Simulation summary

Cu4SnGeS6 (#8); PBEsol; shortest distance from S to its first shell of neighbours 2.248 Å; longest distance from S to its first shell of neighbours 2.522 Å
Ge2Se3 (#166); vdW-DF-cx; calculated band gap 0.00 eV [expt.: Ge2Se3 (amorphous): optical gap = 1.8 eV]
ordered Sn0.4Si0.6 (#44); HISS (remark: doubtful); calculated band gap 0.38 eV
cubic double perovskite Ba2ErTaO6; HSE06 (remark: doubtful: the run may have ended in a false, metastable or unconverged electronic or spin state); calculated band gap 0.00 eV
In3NbO4 (#44); r2SCAN (remark: doubtful); mean electron effective mass 0.47 electron masses
cubic ZnO2, (001) in-plane biaxial strain of -4.5%; PBEsol; volume 9.2 Å³ per atom
CaPtSi3 (#107); r2SCAN; resistivity at 300 K 23.7 μΩ cm
InAlBAs3 (Pmn21); HSE06; mean electron effective mass 0.35 electron masses
rock-salt PbSe (Fm-3m); r2SCAN+rVV10; volume 28.9 Å³ per atom [expt.: volume = 28.71 Å³/atom (diffraction)]
Ga2AlBSb4 (#156), biaxially strained by +2% in the (0001) plane, cell otherwise fixed; MACE-MPA-0 (machine-learned potential); energy relative to the unstrained cell 8.477 meV/atom; mean in-plane stress, positive in tension 2.413 GPa
Y3Ni2O6 (#139); r2SCAN; bulk modulus 169 GPa
L12 TiNi3 (#221); EAM (force field) (remark: without LO-TO splitting); highest zone-center phonon frequency 339 cm⁻¹